With GGA-PBEsol, we obtain for M-yttrium orthoniobate ([001] axis strained uniaxially by +1.5%) a lattice constant a of 7.057 Å, a lattice constant b of 10.87 Å, a lattice constant c of 5.133 Å, a density of 5.597 g/cm³, a mean distance to the nearest neighbour of 1.952 Å and a shortest distance from Y to its first shell of neighbours of 2.304 Å. Experiment gives YNbO4 (C2/c) a = 7.645, b = 10.999, c = 5.317 Å (structure refinement by Weitzel & Schröcke, on the paper's own axes). Experiment gives unstrained YNbO4 (β-fergusonite, C2/c) a density of 5.57 g/cm³ (calculated from cell).
Calculations on the strontium palladium oxide Sr4PdO6 [No. 167] with HSE06@PBE yield a theoretical smallest direct gap of 3.239 eV.
Calculations on wurtzite cadmium(II) telluride [No. 186] with Stillinger-Weber (force field) yield a volume of 34.0 Å³/atom. In experiments on CdTe (F-43m), the volume is 34.01 Å³/atom (diffraction).
With GGA-PBE, we obtain for the magnesium cadmium zinc oxide Mg3CdZn2O6 [No. 8] (+2% (001) biaxial strain, out-of-plane dimension fixed) an electron effective mass of 0.24 m_e.
Calculations on the gallium aluminum antimonide GaAl2Sb3 [No. 44] with GW (G0W0 from PBE) yield a theoretical smallest direct gap of 1.588 eV.
With DFT-LDA, we obtain for intermetallic Mg2PdZn [No. 123] ([110] axis strained uniaxially by -3%) a density of states within about 0.2 eV of the Fermi level of 0.322 states/eV per atom and a uniaxial stress, positive in tension of -2.056 GPa.
Calculations on Na2CO3 [C2/m] with PBE+D3(BJ) yield an electron effective mass of 0.61 m_e.
Calculations on AuBiCl4 [Cmmm] with DFT-LDA yield an electron effective mass of 0.45 m_e.
With rSCAN, we obtain for the magnesium zinc selenide MgZn2Se3 [No. 156] a theoretical smallest direct gap of 2.095 eV.
With GGA-PBE, we obtain for Li2MnF6 [P-3m1] a magnetic moment of 0.33 μB/atom.
With GGA-PBEsol, we obtain for Li4ZrTiSi2O10 [P4mm] (+2.4% biaxial strain in the (001) plane) a strain normal to the (001) plane of -3.109 %.
With PBEsol+D3(BJ), we obtain for GeSiN2O [P21] (+1.5% biaxial strain in the (100) plane) a theoretical band gap of 3.39 eV.
Calculations on Si3CGe2 [No. 156] ((0001) biaxial strain, ε = +0.75%) with PET-OMat-S (machine-learned potential) yield an energy relative to the unstrained cell of 1.162 meV/atom and a mean in-plane stress, positive in tension of 1.344 GPa.
Calculations on the samarium cobalt carbide SmCo2C2 [No. 70] with GGA-PBE yield a lattice constant a of 5.902 Å, a lattice constant b of 8.774 Å and a lattice constant c of 8.923 Å.
With revPBE, we obtain for AlIn2P2Sb [No. 44] a volume of 28.3 Å³/atom.
With GGA-PBEsol, we obtain for TaGeSi [I4mm] (+2% uniaxial strain along [110], other dimensions held) a density of states at the Fermi level of 0.282 states/eV per atom, a mean Fermi velocity of 7.713 10⁵ m/s, an energy relative to the unstrained cell of 7.348 meV/atom and a uniaxial stress, positive in tension of 7.482 GPa.
With r²SCAN, we obtain for pyrite-type RuS2 [Pa-3] a hole mass (harmonic mean over directions) of 0.978 m_e.
Calculations on the tungsten hafnium sulfide WHfS4 [No. 65] with GGA-PBE (remark: doubtful: it includes the strain energy of another functional's geometry) yield a formation energy of -0.82 eV/atom.
With PET-OMat-S (machine-learned potential), we obtain for ordered NbAs0.5P0.5 [No. 44] a bulk modulus of 172 GPa.
Calculations on LaSrRbTeO6 [No. 216] with SCAN yield an electron effective mass of 0.54 m_e.
With GGA-PBE, we obtain for cesium chlorostannate [No. 139] a formation energy of -1.56 eV/atom.
With rev-vdW-DF2, we obtain for H12CuGeN2O6 [No. 2] a hole mass (harmonic mean over directions) of 2.462 m_e and a largest spin moment on one atom of 0.576 μB.
With DFT-LDA, we obtain for the cesium gold thallium iodide Cs2AuTlI6 [No. 123] (P = 4 GPa) (remark: doubtful) a density of states within about 0.2 eV of the Fermi level of 0.193 states/eV per atom.
Calculations on intermetallic Ag9InSnBi [No. 38] (+1.5% uniaxial deformation along [100], cell otherwise fixed) with GGA-PBEsol yield a mean distance to the nearest neighbour of 2.905 Å, a shortest distance from Ag to its first shell of neighbours of 2.879 Å and a longest distance from Ag to its first shell of neighbours of 3.111 Å.
With PET-OMat-S (machine-learned potential), we obtain for In3Ga3WO12 [R3] (+1% biaxial strain in the (0001) plane) an energy relative to the unstrained cell of 1.176 meV/atom and a mean in-plane stress, positive in tension of 1.603 GPa.
With rigid-ion Morse (force field), we obtain for Si2GeO6 [No. 5] a volume of 13.7 Å³/atom.
With r2SCAN+D3(BJ), we obtain for AlBN2 [No. 164] (P = 4.5 GPa) a theoretical smallest direct gap of 2.037 eV.
With GGA-PBE, we obtain for hafnium(IV) silicate [No. 65] (P = 3 GPa) a theoretical smallest direct gap of 1.958 eV.
Calculations on face-centered cubic copper with GGA-PBE yield a density of states within about 0.2 eV of the Fermi level of 0.305 states/eV per atom, a mean Fermi velocity of 10.88 10⁵ m/s and an energy relative to the hcp structure of -6.68 meV/atom.
Calculations on lanthanum orthotellurate [No. 148] with GGA-PBE yield a lowest optical phonon at the zone centre (negative if imaginary) of 62.06 cm⁻¹, a mean electronic relative permittivity of 4.168, a long-wavelength refractive index (mean over directions) of 2.042 and a birefringence (extraordinary less ordinary index) of -0.047.
Calculations on rutile hafnium(IV) oxide (-3% uniaxial deformation along [100], cell otherwise fixed) with HSE yield a theoretical band gap of 5.83 eV. Experiment gives unstrained HfO2 (amorphous) a band gap of 5.7 eV (electron energy loss spectroscopy).
Calculations on zinc-blende cadmium monosulfide ((001) biaxial strain, ε = -1%) with PBE+D3(BJ) yield a theoretical band gap of 1.12 eV. When unstrained CdS (sphalerite, F-43m) is measured, the band gap is 2.42 eV (298 K).